Calculated properties

As measured, Os4EuSb12 (Im-3) has a = 9.325 Å (single crystal, 296 K, single-crystal X-ray diffraction). Calculations on filled skutterudite Os₄EuSb₁₂ with DFT (PBE) yield a lattice constant a of 9.433 Å.